{"formula": "Cs2Sr2PBi", "sg": "P4mm", "case": "-1.5% biaxial strain in the (100) plane", "xc": "r²SCAN", "remark": "without LO-TO splitting", "highest Γ-point phonon frequency [1/cm]": 189}
{"formula": "trigonal Ba3S2Se", "sg": "P-3m1, No. 164", "xc": "PBEsol", "remark": "without LO-TO splitting", "highest Γ-point phonon frequency [1/cm]": 227}
{"formula": "orthorhombic Nb2Hf2N3", "sg": "Imm2, No. 44", "xc": "MACE-MPA-0 (machine-learned potential)", "remark": "without LO-TO splitting", "highest Γ-point phonon frequency [1/cm]": 529}
{"formula": "SrAgRhH6", "sg": "F-43m", "xc": "PET-OMAD-S (machine-learned potential)", "remark": "without LO-TO splitting", "highest Γ-point phonon frequency [1/cm]": 1893}
{"formula": "tetragonal Ru3Nb2La", "sg": "P4/mmm, No. 123", "xc": "PBEsol", "remark": "without LO-TO splitting", "highest Γ-point phonon frequency [1/cm]": 256}
{"formula": "hexagonal LuAlO3", "sg": "P-6m2, No. 187", "xc": "r²SCAN", "remark": "without LO-TO splitting", "highest Γ-point phonon frequency [1/cm]": 773}
{"formula": "tetragonal Pt4Nb", "sg": "I4/m, No. 87", "xc": "HISS", "remark": "without LO-TO splitting", "highest Γ-point phonon frequency [1/cm]": 175}
{"formula": "monoclinic Ag2SrSiSTe3", "sg": "Cm, No. 8", "case": "same cell size and shape as BaAg2SiSTe3", "xc": "MACE-MPA-0 (machine-learned potential)", "remark": "without LO-TO splitting", "highest Γ-point phonon frequency [1/cm]": 437}
{"formula": "tetragonal AlCu2BSe4", "sg": "I-4, No. 82", "case": "uniaxial [001] strain of +3%, laterally clamped", "xc": "HSEsol", "remark": "without LO-TO splitting", "highest Γ-point phonon frequency [1/cm]": 562}
{"formula": "Sc2CuAl", "sg": "Amm2", "xc": "PBEsol", "remark": "without LO-TO splitting", "highest Γ-point phonon frequency [1/cm]": 331}
{"formula": "Al4N2PAs", "sg": "I-42m", "xc": "PBEsol", "remark": "without LO-TO splitting", "highest Γ-point phonon frequency [1/cm]": 543}
{"formula": "hexagonal NiTiSb", "sg": "P6_3mc, No. 186", "xc": "PBEsol", "remark": "without LO-TO splitting", "highest Γ-point phonon frequency [1/cm]": 239}
{"formula": "Na2LiTaS4", "sg": "P-42m", "case": "+2% uniaxial strain along [100]", "xc": "r²SCAN", "remark": "without LO-TO splitting", "highest Γ-point phonon frequency [1/cm]": 443}
{"formula": "monoclinic BiAl2SbTe4", "sg": "P2/m, No. 10", "case": "same cell size and shape as Al2BiAsTe4", "xc": "PBEsol", "remark": "without LO-TO splitting", "highest Γ-point phonon frequency [1/cm]": 243}
{"formula": "trigonal Zn2BeTe3", "sg": "P3m1, No. 156", "case": "at 0.5 GPa", "xc": "LDA+U", "remark": "without LO-TO splitting", "highest Γ-point phonon frequency [1/cm]": 481}
{"formula": "tetragonal PdPt6Ti", "sg": "P4/mmm, No. 123", "case": "at 15 GPa", "xc": "HSE06", "remark": "without LO-TO splitting", "highest Γ-point phonon frequency [1/cm]": 230}
{"formula": "rhombohedral Sc4SSe3Te2", "sg": "R3m, No. 160", "case": "same cell size and shape as In4SSe3Te2", "xc": "r2SCAN+D3(BJ)", "remark": "without LO-TO splitting", "highest Γ-point phonon frequency [1/cm]": 293}
{"formula": "tetragonal Pd2ScSb", "sg": "I4/mmm, No. 139", "xc": "PET-MAD-S 1.6 (machine-learned potential)", "remark": "without LO-TO splitting", "highest Γ-point phonon frequency [1/cm]": 213}
{"formula": "W5Ag", "sg": "Cmmm", "case": "+1% biaxial strain in the (001) plane", "xc": "EAM (force field)", "remark": "without LO-TO splitting", "highest Γ-point phonon frequency [1/cm]": 227}
{"formula": "orthorhombic AlCuNi", "sg": "Cmcm, No. 63", "case": "+1.2% (010) biaxial strain", "xc": "PBEsol", "remark": "without LO-TO splitting", "highest Γ-point phonon frequency [1/cm]": 344}
{"formula": "Sc3YAl8", "sg": "P3m1", "xc": "PBEsol", "remark": "without LO-TO splitting", "highest Γ-point phonon frequency [1/cm]": 445}
{"formula": "tetragonal CdAg2GeS4", "sg": "I-42m, No. 121", "xc": "PET-OMat-S (machine-learned potential)", "remark": "without LO-TO splitting", "highest Γ-point phonon frequency [1/cm]": 345}
{"formula": "wurtzite beryllium telluride", "sg": "P6_3mc, No. 186", "case": "at 2 GPa", "xc": "PBEsol", "remark": "without LO-TO splitting", "highest Γ-point phonon frequency [1/cm]": 530, "expt.": "BeTe (F-43m): highest zone-centre phonon = 461 cm⁻¹ (film, Raman scattering)"}
{"formula": "orthorhombic GaInSbAs", "sg": "Pmc2_1, No. 26", "xc": "r²SCAN", "remark": "without LO-TO splitting", "highest Γ-point phonon frequency [1/cm]": 228}